According to hybrid DFT (HSE06), hexagonal BaAl2O4 (P63) has a computed minimum direct energy gap of 5.90 eV. In the lab, it shows an optical gap of 6.5 eV (roughly, at 10 K, by ultraviolet excitation spectroscopy, on a powder).
According to hybrid DFT (HSE06), Rb2SnO2 (P212121) has a computed minimum direct energy gap of 3.08 eV.
According to hybrid DFT (HSE06), Nd2O2S (P-3m1) (remark: 4f levels left out) has a computed minimum direct energy gap of 4.48 eV.
According to hybrid DFT (HSE06), imiterite Ag2HgS2 has a computed minimum direct energy gap of 1.44 eV.
At the r²SCAN+rVV10 level, CaAgBi (P63mc) shows a computed minimum direct energy gap of 0.11 eV and a computed band gap in the presence of spin-orbit coupling of 0.00 eV.
According to r²SCANh, Mg3Hg2Se5 (I-4m2) has a computed minimum direct energy gap of 1.48 eV, a computed band gap in the presence of spin-orbit coupling of 1.39 eV, a theoretical density of 5.27 g/cc and an energy above the convex hull of competing phases of 10 meV/atom.
At the hybrid DFT (HSE06) level, Tl3GeTe3 (P-1) shows a computed minimum direct energy gap of 1.05 eV.
At the hybrid DFT (HSE06) level, Ag6SiO4(SO4) (I41/amd) shows a computed minimum direct energy gap of 0.91 eV.
At the hybrid DFT (HSE06) level, alpha-GeS shows a computed minimum direct energy gap of 1.79 eV. In experiments on GeS (Pnma), the smallest direct gap is 1.59 eV (single crystal, 295 K, photoreflectance).
According to hybrid DFT (HSE06), Li2TiO3 (C2/m) has a computed minimum direct energy gap of 4.88 eV, a theoretical density of 3.46 g/cc and an energy above the convex hull of competing phases of -49 meV/atom. Experiment gives Li2TiO3 (C2/c) a density of 3.42 g/cm³.
At the DFT (r2SCAN) level, high-temperature clinoenstatite (MgSiO3) (C2/c) shows a computed minimum direct energy gap of 5.65 eV. When MgSiO3 (enstatite, Pbca) is measured, the band gap is 8.8 eV (300 K, normal-incidence specular reflectance).
At the r²SCANh level, CuTaO3 (R-3c) shows a computed minimum direct energy gap of 1.76 eV, a computed band gap in the presence of spin-orbit coupling of 1.67 eV, a theoretical density of 8.87 g/cc and an energy above the convex hull of competing phases of 77 meV/atom. As measured, CuTaO3 (R-3c) has a band gap of 2.23 eV (powder, diffuse reflectance).
At the r²SCANh level, LaAgO2 (R-3m) shows a computed minimum direct energy gap of 4.15 eV, a computed band gap in the presence of spin-orbit coupling of 3.99 eV, a theoretical density of 5.97 g/cc and an energy above the convex hull of competing phases of -1 meV/atom.
According to hybrid DFT (HSE06), DyWB4 (Pbam) (remark: 4f levels left out) has a computed minimum direct energy gap of 0.53 eV.
According to hybrid DFT (HSE06), Sr3AlAs3 (Cmce) has a computed minimum direct energy gap of 1.58 eV and a computed band gap in the presence of spin-orbit coupling of 1.52 eV.
According to hybrid DFT (HSE06), Al4GeO8 (C2/m) has a computed minimum direct energy gap of 6.01 eV and a computed band gap in the presence of spin-orbit coupling of 5.95 eV.
At the HSEsol level, GaAl4Sb5 (Imm2) shows a computed minimum direct energy gap of 1.76 eV, a computed band gap in the presence of spin-orbit coupling of 1.32 eV, a theoretical density of 4.55 g/cc and an energy above the convex hull of competing phases of 2 meV/atom. When Al0.8Ga0.2Sb (alloy, F-43m) is measured, the band gap is 1.49 eV (300 K, cast ingot, p-type 8.6e17 to 2.8e18 cm-3, optical).
According to hybrid DFT (HSE06), Cs2SbBr5 (Pnma) has a computed minimum direct energy gap of 2.90 eV.
According to hybrid DFT (HSE06), KSmPdO3 (C2/m) (remark: 4f levels left out) has a computed minimum direct energy gap of 2.68 eV.
According to hybrid DFT (HSE06), Sr3Cr2S6 (R-3c) has a computed minimum direct energy gap of 2.16 eV.
According to hybrid DFT (HSE06), Cu2MgSiSe2S2 (C2) has a computed minimum direct energy gap of 2.49 eV.
According to r²SCANh, BaGa2SiSe6 (P1) has a computed minimum direct energy gap of 3.40 eV, a computed band gap in the presence of spin-orbit coupling of 3.18 eV, a theoretical density of 4.82 g/cc and an energy above the convex hull of competing phases of 3 meV/atom. Experimentally, BaGa2SiSe6 (trigonal, R3) has a band gap of 2.88 eV and a density of 4.984 g/cm³ (X-ray density).
According to hybrid DFT (HSE06), PbTm2S4 (Pnma) (remark: 4f levels left out) has a computed minimum direct energy gap of 3.20 eV and a computed band gap in the presence of spin-orbit coupling of 2.73 eV.
At the hybrid DFT (HSE06) level, TmAl3C3 (P63/mmc) (remark: 4f levels left out) shows a computed minimum direct energy gap of 1.93 eV.
At the hybrid DFT (HSE06) level, AuAsS (Pca21) shows a computed minimum direct energy gap of 1.09 eV.
According to DFT (r2SCAN), GdMoB4 (Pbam) has a computed minimum direct energy gap of 0.46 eV.
According to DFT (r2SCAN), CuScS2 (P3m1) has a computed minimum direct energy gap of 1.74 eV. Experimentally, CuScS2 (P3m1) has a smallest direct gap of 2.3 eV (optical absorption).
According to hybrid DFT (HSE06), Be2TeSe (I-42d) has a computed minimum direct energy gap of 2.93 eV, a theoretical density of 4.77 g/cc and an energy above the convex hull of competing phases of 27 meV/atom.
At the HSE06+D3 level, Na2PdS2 (Cmc21) shows a computed minimum direct energy gap of 2.68 eV, a computed band gap in the presence of spin-orbit coupling of 2.08 eV, a theoretical density of 3.87 g/cc and an energy above the convex hull of competing phases of -33 meV/atom.
According to hybrid DFT (HSE06), FeP4 (C2221) has a computed minimum direct energy gap of 2.19 eV. In experiments on FeP4 (monoclinic, P21/c), the band gap is 0.32 eV (300 K, thermal gap, twice the resistivity activation energy, resistivity vs temperature).
According to hybrid DFT (HSE06), ScIn(BO3)2 (R-3) has a computed minimum direct energy gap of 6.31 eV, a theoretical density of 4.50 g/cc and an energy above the convex hull of competing phases of -2 meV/atom.
At the hybrid DFT (HSE06) level, Sn2OF5 (C2/m) shows a computed minimum direct energy gap of 3.89 eV.